Simulation summary

Cu in dilute solid solution in monoclinic MgHf5N6 in C2/m, no. 12 was studied in r2SCAN meta-GGA, where its heat of solution of Cu equals 1.53 eV, its heat of solution of Cu at saturation equals 1.53 eV, its change of volume by one atom of Cu equals -0.2 Å³ and its excess of the heat at saturation over that from the element equals 0.00 eV.

fluorite-type CoSi2 in Fm-3m was studied in DFT (PBEsol), where its shear modulus equals 75 GPa and its Young's modulus equals 199 GPa. Experimentally, it has a Young's modulus of 160 GPa.

Within r2SCAN meta-GGA, beta1-Cu3Al is found to have a formation energy of -0.18 eV per atom. Experiment gives Cu3Al (phase not stated) a formation enthalpy of -16.8 kcal/mol (298 K).

The (114) surface plane of orthorhombic Zr3ZnGa3 in Cmcm, no. 63 was studied in r2SCAN meta-GGA, where its work function equals 4.25 eV.

The H interstitial in A15 Nb3Te was studied in r2SCAN meta-GGA, where its binding energy of one added H atom equals -0.16 eV, its volume that one added H atom takes up equals 4.0 Å³ and its change of the cell's net moment with one H atom added equals 0.00 μB.

tetragonal Nb21S8 in I4/m, no. 87 was studied in r2SCAN meta-GGA, where its shear modulus equals 82 GPa and its Young's modulus equals 216 GPa.

CuHg2BS4 in Pmn21 was studied in r2SCAN meta-GGA, where its density equals 6.48 g/cm³, its energy above competing phases equals 49 meV/atom and its cohesive energy equals 3.15 eV/atom.

Cs3Pt2Hg7 in I4/mmm was studied in r2SCAN+rVV10, where its density equals 8.78 g/cm³, its cohesive energy equals 1.93 eV/atom and its states at Fermi level equals 0.33 per eV per atom.

orthorhombic Sr2HfS4 in Pbam, no. 55 was studied in r2SCAN+rVV10, where its density equals 4.64 g/cm³, its energy above competing phases equals 31 meV/atom and its cohesive energy equals 5.46 eV/atom.

The (211) surface plane of cubic Nb2TcOs in Fm-3m, no. 225 was studied in r2SCAN meta-GGA, where its work function equals 3.98 eV.

Within r2SCAN meta-GGA, hexagonal GdSi2 in P6/mmm, no. 191 is found to have a volume of 19.3 Å³ per atom.

HfTi2AlN in Cmcm was studied in r2SCAN meta-GGA, where its volume equals 14.8 Å³ per atom.

Within the study of a defect (r2SCAN, against HSE06's band edges), a Fe substitutional on Ga in monoclinic GaNbO4 in C2/m, no. 12 is found to have a defect's formation energy in mid-gap, under the growth that favours it of 0.20 eV.

Within r2SCAN meta-GGA, NaBa4Sb3O12 in Im-3m is found to have a volume of 14.3 Å³ per atom. In experiments on it, the volume is 14.18 Å³/atom (298 K, diffraction).

Within HSE06 with spin-orbit coupling, trigonal HgTe in P3_221, no. 154 is found to have a band gap with spin-orbit coupling in HSE06 of 0.89 eV, a spin splitting at the valence edge in HSE06 of 54 meV, a linear coefficient of the valence edge's spin splitting in HSE06 of 0.68 eV Å, a share of Rashba's pattern in the valence edge's spins in HSE06 of 0.00 %, a share of the valence edge's spins on one axis in HSE06 of 41 % and an overall share of the valence edge's spins on one axis in HSE06 of 41 %. Measurements on HgTe (F-43m) find a band gap of 0.0 eV (300 K).

The (103) surface plane of tetragonal CdZnSe2 in I-42d, no. 122 was studied in r2SCAN meta-GGA, where its surface energy equals 0.56 J/m².

The (010) surface plane of monoclinic Ti4TaIr in C2/m, no. 12 was studied in RPBE, where its adsorption energy of O by RPBE equals -3.029 eV.

triclinic Ag24RuP7Te32 in P1, no. 1 was studied in r2SCAN+rVV10, where its volume equals 28.8 Å³ per atom.

Within r2SCANh, monoclinic InGa7Al24N32 in Cm, no. 8 is found to have a magnetic moment of 0.00 μB per atom.

Within r2SCAN+rVV10, Pb3O4 in P42/mbc is found to have a volume of 18.4 Å³ per atom. As measured, Pb3O4 (P42/mbc) has a volume of 18.20 Å³/atom (293 K, diffraction).

Within r2SCAN+rVV10, monoclinic BaPt2P3 in P2_1/c, no. 14 is found to have a formation energy of -1.01 eV per atom.

LiAcBi in P4/nmm was studied in r2SCAN+rVV10, where its formation energy equals -0.88 eV per atom.

Within r2SCANh, trigonal Ba7SrTa16O48 in P-31m, no. 162 is found to have a magnetic moment of 0.00 μB per atom.

The (001) surface plane of tetragonal BaAu2Zn2 in I4/mmm, no. 139 was studied in r2SCAN+rVV10, where its work function equals 2.08 eV.

Within revTPSS, tetragonal ScPd15Cu4 in P4/mmm, no. 123 is found to have a density of 11.14 g/cm³ and a states at Fermi level of 1.00 per eV per atom.

monoclinic K2CrO3 in C2/c, no. 15 was studied in r2SCAN meta-GGA, where its calculated band gap equals 1.55 eV.

Within r2SCAN+rVV10, the (100) surface plane of orthorhombic In3PTe3 in Pmn2_1, no. 31 is found to have a semilocal electron affinity of 4.61 eV and a semilocal ionisation energy of 4.84 eV.

orthorhombic Cu2MoO4 in Fddd, no. 70 was studied in r2SCAN+U, where its density equals 4.19 g/cm³ and its energy above competing phases equals 76 meV/atom.

orthorhombic Sr2Bi2S5 in Pnma, no. 62 was studied in HSE06 hybrid DFT, where its calculated least direct gap equals 1.87 eV and its calculated band gap with spin-orbit coupling equals 1.35 eV.

triclinic Cu8In4Al4PTe15 in P1, no. 1 was studied in HSEsol, where its volume equals 27.4 Å³ per atom.

Within r2SCAN meta-GGA, rhombohedral CaCu5In in R-3m, no. 166 is found to have a magnetic moment of 0.00 μB per atom.

The (01-1) surface of CuNi3O6 in P-1 was studied in r2SCAN meta-GGA, where its work function equals 6.50 eV.